First-principles data

PBE run on Na₂ZnGe₂S₆ [Cc] (remark: it relaxed far from the starting structure) finished: volume = 24.6 Å³ per atom [expt.: volume = 22.68 Å³/atom (293 K, diffraction)]